Calculations on the (110) surface of FeCoPd2 (Pmmm) (4.4 Å film) with MACE-MPA-0 (machine-learned potential) yield a surface energy of 1.5 J/m².

Calculations on a Ga-for-W substitution in a sheet of ordered W0.5Mo0.5S2 (16.7% Ga doping) with HSE06 (remark: doubtful) yield a calculated widest gap near the Fermi level of 0.854 eV and a net spin moment of the cell of 1 μB.

With PBE, we obtain for monoclinic CoNi3Si4(001) (P2_1/m, no. 11) (7.7 Å thick) a density of states within about 0.2 eV of the Fermi level of 0.454 states/eV per atom.

With PBE, we obtain for trigonal HfNb2Zr3C3N3 (P31m, no. 157) a density of 8.287 g/cm³, a mean distance to the nearest neighbour of 2.254 Å, a lattice constant a of 5.495 Å, a lattice constant c of 5.488 Å, a mean distance from Hf to its 6 nearest neighbours of 2.286 Å and a mean distance from Nb to its 6 nearest neighbours of 2.254 Å.

Calculations on a two-dimensional (2D) nanosheet of monoclinic SnGeSSe (Pm, no. 6) (4 ML) with LDA yield a hole mass (harmonic mean over directions) of 0.443 m_e.

Calculations on cubic BAs (F-43m, no. 216) with SevenNet-l3i5 (machine-learned potential) yield a volume of 14 Å³ per atom. In experiments on it, the volume is 13.63 Å³/atom (diffraction).

Calculations on alpha-quartz GeO2 (P3_221, no. 154) with HSE06@PBE yield a calculated smallest direct gap of 5.352 eV. Experimentally, it has a band gap of 6.6 eV (hexagonal, quartz type).

Calculations on a two-dimensional (2D) nanosheet of rhombohedral Zn2PI (R3m, no. 160) (4 ML) with revPBE+D3(BJ) (remark: doubtful) yield an electron affinity of 2.8 eV.

With HSE06, we obtain for a two-dimensional (2D) nanosheet of PbS a calculated band gap of 1.9 eV.

Calculations on monoclinic In4GaP2Sb3 (Cm, no. 8) with PET-MAD-S 1.6 (machine-learned potential) yield a formation energy of -0.2 eV per atom.

With MACE-MPA-0 (machine-learned potential), we obtain for orthorhombic CoNiGeSi(010) (Pmc2_1, no. 26) (11.6 Å thick) a surface energy of 2.1 J/m².

With LAK, we obtain for tetragonal PdAu (P4/nmm, no. 129) (remark: doubtful) a density of states within about 0.4 eV of the Fermi level of 0.674 states/eV per atom.

Calculations on trigonal Si4GeC2Sn (P3m1, no. 156) with GFN1-xTB (tight binding) yield a volume of 17 Å³ per atom.

Calculations on monoclinic AlCu(100) (C2/m, no. 12) (7.6 Å thick) with PBEsol yield a density of states within about 0.2 eV of the Fermi level of 0.428 states/eV per atom.

Calculations on a Mo-for-Ta substitution in monoclinic TaNbO5 (Pm, no. 6) (1 of 4 replaced) with revTPSS yield a net spin moment of the cell of 1 μB and a largest spin moment on one atom of 0.787 μB.

With LDA, we obtain for an In-for-Ag substitution (next to 12 Ag) in cubic LiAg7 (Fm-3m, no. 225) (14.3% In doping) a lattice constant a of 8.050 Å, a mean distance from the doped site to its 12 nearest neighbours of 2.846 Å and a change in volume per atom of 3.432 %.

Calculations on monoclinic Au2As2P (C2/m, no. 12) with PET-OMat-S (machine-learned potential) yield a transverse speed of sound in a polycrystal of 1.579 km/s and an elastic Debye temperature of 188.3 K.

Calculations on an Y-for-Zr substitution in monoclinic ZrO2 (P2_1/c, no. 14) (1 of 8 replaced) with PBE yield a substitution energy of 2.2 eV.

Calculations on cubic Nb3Sn with r²SCAN+rVV10 (remark: doubtful) yield a density of states within about 0.4 eV of the Fermi level of 1.002 states/eV per atom.

With MACE-MPA-0 (machine-learned potential), we obtain for a neutral Ga vacancy in In2GaP3 (P3m1) (24-atom cell, from the pure elements) a formation energy of 2.9 eV.

Calculations on orthorhombic PdSn4(001) (Ccce, no. 68) (6.5 Å thick) with PBE yield a surface energy of 0.6 J/m².

Calculations on a neutral Ti-site vacancy (site 1 of 2) in trigonal BaSr2Ti3O9 (P-3m1, no. 164) (30-atom supercell) with MS2 yield a net spin moment of the cell of 4 μB and a largest spin moment on one atom of 0.558 μB.

With HSE06@PBE, we obtain for tetragonal BiTaO4(110) (I4_1/amd, no. 141) (7.9 Å thick) a calculated band gap of 4.4 eV. In the lab, bulk BiTaO4 (phase not stated) shows a band gap of 2.6 eV.

With LDA, we obtain for tetragonal TlSe(101) (I4/mcm, no. 140) (10.3 Å thick) a mean distance to the nearest neighbour of 2.706 Å, a distance between the film's outermost nuclei of 8.860 Å and a shortest distance between two atoms of 2.550 Å.

With GFN1-xTB (tight binding), we obtain for a Cl-for-Se substitution (site 3 of 4) in orthorhombic NbMo3Se8 (Pmm2, no. 25) (1 of 16 replaced) a density of states within about 0.4 eV of the Fermi level of 0.403 states/eV per atom.

Calculations on a sheet of SnSb2Te4 with r²SCAN yield an ionization energy of 5.0 eV.

With PET-OMat-S+D3(BJ) (machine-learned potential), we obtain for Si substituting for B (site 3 of 3) in AlBP2 (P3m1) (1 in 9) a substitution energy of -0.3 eV.

Calculations on a neutral F interstitial in monoclinic Ca2Ti2MnO8 (C2/m, no. 12) (26-atom supercell) with r²SCAN yield a net spin moment of the cell of 5 μB and a largest spin moment on one atom of 2.324 μB.

Calculations on a sheet of 1T-HfSe2 (P-3m1) (4 layers) with HSE06@PBE yield a calculated band gap of 1.1 eV. When bulk HfSe2 (P-3m1) is measured, the band gap is 1.31 eV (20 K, transmittance and thermoreflectance).

With r²SCAN, we obtain for monoclinic SnGeSb2Te5(010) (Cm, no. 8) (12.4 Å thick) an electron affinity of 4.0 eV.

Calculations on bulk Janus 3R-MoSeS with GFN1-xTB (tight binding) (remark: doubtful: it relaxed to a cell whose proportions differ from the given one's by over 8%) yield a shear modulus (Hill average) of 28.42 GPa, a Young's modulus (Hill average) of 71.73 GPa, an elastic constant C11 of 140.2 GPa, an elastic constant C12 of 35.60 GPa, an elastic constant C13 of 10.98 GPa and an elastic constant C33 of 80.45 GPa.

Calculations on rhombohedral Li2NbBiO6 (R-3, no. 148) with PBEsol yield a calculated band gap of 1.5 eV.